Simulation summary

In experiments on CdS (P63mc), the ionisation energy is 7.26 eV (photoemission). The (0001) surface of CdS (P63/mmc) was studied in r2SCAN+D4, where its IP equals 5.94 eV.

Within r2SCAN+U, BaSr2Y2Cu2PtO10 (#8) is found to have a phonon mean free path at 50% cumulative lattice thermal conductivity at room temperature (BTE, r2SCAN+U) of 14.9 nm and a four-phonon scattering fraction for heat-carrying modes at room temperature from the Boltzmann transport equation with r2SCAN+U of 12.2 %.

Within DFT (r2SCAN), Ca3InO (#221) (remark: the magnetic order is undecided) is found to have a net magnetic moment μ of 0.06 μ_B/atom.

Within hybrid DFT (HSE06), Ba3Pb2Si3O11 (P-6) is found to have a calculated smallest direct gap of 4.14 eV and a calculated E_gap with SO coupling of 4.05 eV.